According to r2SCAN, In₅NP₂Sb₂ (R3m) has an E_f of -0.05 eV per atom.
According to WC, a (110) film of YScPd₂ (~7 Å thick, outermost Pd replaced by Pt) has a density of states within about 0.2 eV of the Fermi energy of 0.653 states/eV per atom.
According to r²SCAN+SOC, SnHg₃S₄ (I-42m) (remark: doubtful: it includes the strain energy of another functional's geometry) has an E_f of -0.21 eV per atom.
At the PBEsol level, the point defect Al_Ta in WC-type tantalum(III) nitride (1/18 substitution) shows a substitution energy E_sub of 2.71 eV.
At the PBEsol level, Hf₅Fe₄Al (P4/mmm) shows a bulk elastic modulus of 162 GPa.
At the SevenNet-0 (machine-learned potential) level, Rb₂IrO₂F₄ (C2/m) (remark: without LO-TO splitting) shows a highest Γ-point phonon frequency of 947 cm⁻¹.
According to PBEsol, the point defect In_Ge (site 7 of 9) in Sn₂Ge₉Si (P3m1) (1/36 substitution) (remark: doubtful) has a net magnetic moment of the simulation cell (spin only) of 0.349 μB and a highest spin magnetic moment among all atomic sites of 0.015 μB.
According to PBEsol+DMFT, Al substituting for Ge in Cu2FeGeSe4 (Fmm2) (1 in 4) has a highest long-lived on-site d-electron moment in the paramagnetic (PM) phase of 3.106 μB and a largest instantaneous d-shell magnetic moment of 3.206 μB.
At the HISS level, a Rb₂HOBr(0 1 0) slab (P2₁/m) (8.8 Å thin film) shows a CBM depth below vacuum of 1.12 eV.
At the MS0 level, the neutral point defect In_Hf in HfRu₂In (P4/mmm) (32-atom supercell) shows a density of states within about 0.4 eV of the Fermi energy of 0.616 states/eV per atom.
At the PET-OMat-S (machine-learned potential) level, Sc₃RhNi₂Si₃ (Amm2) shows a volume of 15.2 Å^3/atom.
At the HSE06 level, In substituting for Zn in Mg5ZnO6 (P-3m1) (1 in 4) shows a substitution energy E_sub of 2.89 eV.
At the PBEsol+DMFT level, a chromium(III) phosphide(1 0 0) slab (I4₁md) (10.5 Å thin film) shows a highest long-lived on-site d-electron moment in the paramagnetic (PM) phase of 3.669 μB and a largest instantaneous d-shell magnetic moment of 3.870 μB.
At the LDA level, the (11-20) surface of Ru2RhCoAl4 (R3m) (10.4 Å film) shows a density of states within about 0.2 eV of the Fermi energy of 0.720 states/eV per atom.
According to PBEsol, a (11-20) film of Ca₂LaAg₂Ge₂ (~11 Å thick, indexed on the ordered crystal's axes, outermost Ag replaced by Li) has a density of states within about 0.2 eV of the Fermi energy of 0.489 states/eV per atom.
According to r²SCAN+D3(BJ), a Rb₂PdH₄(1 0 0) slab (P4₂/mnm) (5.8 Å thin film) has a CBM depth below vacuum of 1.10 eV.
Experiment gives Li2TeS3 (P21/c) a band gap of 1.95 eV (powder, diffuse reflectance). According to sX-LDA, Li2TeS3 (P21/c) (remark: doubtful: the result may owe much to the strain of another method's geometry) has a calculated direct gap E_g,dir of 1.087 eV.
At the EAM (force field) level, Co₂Ni₇ (P-31m) (remark: without LO-TO splitting) shows a highest Γ-point phonon frequency of 278 cm⁻¹.
At the r2SCAN level, the neutral point defect Va_O (site 2 of 2) in BaMoO₃ (R-3m) (30-atom supercell) (remark: doubtful) shows a density of states within about 0.4 eV of the Fermi energy of 0.291 states/eV per atom, a spin polarization ratio near the Fermi energy of 25.54 %, a net magnetic moment of the simulation cell (spin only) of 2.204 μB and a highest spin magnetic moment among all atomic sites of 0.816 μB.
At the PET-OMat-S+D3(BJ) (machine-learned potential) level, WMoSTeSe₂ (Cm) shows an E_f of -0.59 eV per atom.
According to r2SCAN, the (100) surface of NaLiTe (P4/nmm) (6.7 Å film) has an IP of 4.76 eV.
According to PBEsol, Sc₂FeAl₄Ge₂ (I4/mmm) has a density of states within about 0.2 eV of the Fermi energy of 0.450 states/eV per atom.
According to r2SCAN, TiCu₆Al₆ (C2/m) has a cell length a of 9.733 Å, a b of 8.448 Å and a c of 4.972 Å.
According to r2SCAN, the point defect Zn_Al in YAu₂Al₃ (P6/mmm) (1/18 substitution) has a density of states within about 0.4 eV of the Fermi energy of 0.257 states/eV per atom.
According to r2SCAN, the point defect Al_Ge (site 3 of 6) in SnGe₅ (P-4m2) (1/20 substitution) has a substitution energy E_sub of 0.17 eV.
According to PET-MAD-S 1.6 (machine-learned potential), In₄GaAs₄N (I4/m) has a bulk elastic modulus of 71 GPa.
According to LDA, a neutral Se interstitial in MgIn5Se8 (I-4m2) (28-atom cell) has a density of states within about 0.4 eV of the Fermi energy of 0.120 states/eV per atom.
At the r2SCAN level, Sr₃MgN (R-3m) shows a density of states within about 0.4 eV of the Fermi energy of 0.742 states/eV per atom.
According to r2SCAN, Mg₃SnSe₄ (I-42m) has an E_f of -1.09 eV per atom.
At the r²SCAN+D3(BJ)-ATM level, the neutral point defect Va_Ba in Ba₂CuO₂F (R-3m) (relative to the pure elements, supercell of 42 atoms) shows an E_form of 6.72 eV.
According to BEEF-vdW, Fe₂Co₅Pt (R3m) (remark: doubtful: it includes the strain energy of another functional's geometry) has an E_f of 0.08 eV per atom.
In experiments on In2Te3 (F-43m), the volume is 35.18 Å³/atom (diffraction). According to rev-vdW-DF2, indium sesquitelluride (C2/m) has a volume of 30.8 Å^3/atom.